Simulation summary

## hexagonal La2O3 [P-3m1], +1% uniaxial strain along [1-100]
r2SCAN meta-GGA results
remark: without LO-TO splitting
ω_max(Γ): 441 cm⁻¹
experiment: unstrained La2O3 (P-3m1): highest zone-centre phonon = 408 cm⁻¹ (single crystal, Raman spectroscopy)

## Zr2Hf3Ir [R-3m]
SevenNet-l3i5 (machine-learned potential) results
enthalpy of formation: -0.28 eV atom⁻¹

## monoclinic SnSi4Ge2C [Pm, monoclinic], under biaxial strain of +2% in the (001) plane, other dimensions fixed
DFT (PBEsol) results
DOS within ~0.2 eV of E_F: 0.132 states/eV per atom
energy relative to the unstrained structure: 9.199 meV atom⁻¹
average in-plane stress (tensile positive): 3.741 GPa

## monoclinic CsHgBrCl2 [P21/m, monoclinic]
LAK results
remark: doubtful: it includes the strain energy of another functional's geometry
enthalpy of formation: -1.35 eV atom⁻¹

## MoN2 [P63/mmc], +2.4% uniaxial strain along [11-20], other dimensions held
r2SCAN meta-GGA results
mean NN distance: 1.622 Å
minimum first-shell coordination distance d_min of N: 1.387 Å
longest N–X distance (X = first-shell neighbor): 1.387 Å

## γ-TiCu [P4/nmm, tetragonal], under biaxial strain of +3% in the (110) plane, other dimensions fixed
EAM (force field) results
energy relative to the unstrained structure: 19.23 meV atom⁻¹
average in-plane stress (tensile positive): 6.234 GPa

## tetragonal Ga2SiS [I-42d, tetragonal]
r2SCAN-L results
enthalpy of formation: -0.34 eV atom⁻¹

## trigonal CsKNaSb [P-3m1, trigonal], uniaxial strain ∥ [11-20]: -3%
r2SCAN meta-GGA results
remark: without LO-TO splitting
ω_max(Γ): 160 cm⁻¹

## triclinic RbMgAsBrCl5 [P1, triclinic]
PET-OMat-S (machine-learned potential) results
enthalpy of formation: -1.50 eV atom⁻¹

## CoMn [Pm-3m]
HSEsol results
remark: doubtful; without LO-TO splitting
ω_max(Γ): 274 cm⁻¹

## TiNb2Mo3 [Cmmm]
r2SCAN meta-GGA results
wavenumber of the lowest-lying optical phonon at the Brillouin zone centre (negative if imaginary): 131.6 cm⁻¹

## rhombohedral dimolybdenum nitride [R-3m, rhombohedral], pressure: 2 GPa
DFT (PBEsol) results
DOS within ~0.2 eV of E_F: 0.559 states/eV per atom
Fermi-surface average of v_F: 4.173 10⁵ m/s

## tetragonal ordered Sr0.5Ca0.5O [P4/nmm, tetragonal], (4,4) superlattice
revTPSS results
V/N: 15.8 Å3/atom

## orthorhombic Rb2PdClF2Br [Amm2, orthorhombic]
TASK results
remark: doubtful
m_h* (harmonic average over directions): 2.990 m₀

## tetragonal GaHCl [I4/mmm, tetragonal]
DD-r2SCANH results
theoretical minimum direct band gap: 5.158 eV

## tetragonal Cu4HfTe4 [I-42m, tetragonal]
r2SCAN+SOC results
V/N: 24.7 Å3/atom

## cubic CrIr3 [Pm-3m, cubic], +0.75% (110) biaxial strain
DFT-LDA results
V/N: 13.5 Å3/atom

## orthorhombic ordered Mg0.75Zn0.25O [Cmmm, orthorhombic], +3.6% (001) biaxial strain
HSE06 hybrid DFT results
theoretical minimum direct band gap: 4.779 eV

## CoAs [Pnma]
r2SCAN+rVV10 results
enthalpy of formation: -0.22 eV atom⁻¹
experiment: formation enthalpy = -56.9 kJ/mol

## tetragonal ordered Cd0.25Hg0.5Zn0.25S [I-42m, tetragonal]
PBEsol0+SOC results
theoretical minimum direct band gap: 1.989 eV

## orthorhombic ordered AlAs0.25Sb0.75 [Amm2, orthorhombic]
r2SCAN meta-GGA results
remark: without LO-TO splitting
ω_max(Γ): 356 cm⁻¹

## tetragonal In3Ge [I4/mmm, tetragonal]
optB88-vdW results
V/N: 26.2 Å3/atom

## Al3GaN3P [Cm]
HSE06 hybrid DFT results
theoretical E_g: 1.09 eV

## cubic Al3Si [Pm-3m, cubic], lattice fixed to that of Al3Ge
PBEsol+D3(BJ) results
theoretical E_g: 0.00 eV

## cubic Ba4PoTe3 [Pm-3m, cubic]
r2SCAN+D4 results
V/N: 44.2 Å3/atom

## tetragonal MnBeZn2O4 [I-42m, tetragonal], uniaxially strained by -2.4% along [110], zero transverse strain
r2SCAN+rVV10 results
largest local spin magnetic moment μ_spin: 4.134 μB
energy relative to the unstrained structure: 4.731 meV atom⁻¹
tension-positive uniaxial stress: -6.046 GPa

## monoclinic ordered MgSnP1.5As0.5 [C2, monoclinic], +1.5% (001) biaxial strain
HISS results
wavenumber of the lowest-lying optical phonon at the Brillouin zone centre (negative if imaginary): 90.82 cm⁻¹

## Mo6CuAl [Pm-3]
r2SCAN+SOC results
remark: doubtful
DOS within ~0.2 eV of E_F: 0.527 states/eV per atom

## MgCu2GeTe4 [I-42m], at 6 GPa
DFT-LDA results
V/N: 24.9 Å3/atom

## FePd2Cu [P4/mmm], -1.5% uniaxial strain along [001]
HISS results
remark: doubtful: it relaxed to a cell whose proportions differ from the given one's by over 8%
theoretical E_g: 0.00 eV

## In2NP [P3m1], -0.75% biaxial strain in the (0001) plane
SevenNet-0+D3(BJ) (machine-learned potential) results
V/N: 20.1 Å3/atom

## layered hexagonal MgMoN2, pressure: 12 GPa
r2SCAN meta-GGA results
lattice parameter a: 2.874 Å
c-axis lattice parameter: 10.36 Å
ρ: 6.648 g/cm³
mean NN distance: 2.102 Å
minimum first-shell coordination distance d_min of Mo: 2.099 Å
longest Mo–X distance (X = first-shell neighbor): 2.099 Å
experiment: MgMoN2 (P63/mmc) at ambient pressure: a = 2.924 Å (powder XRD)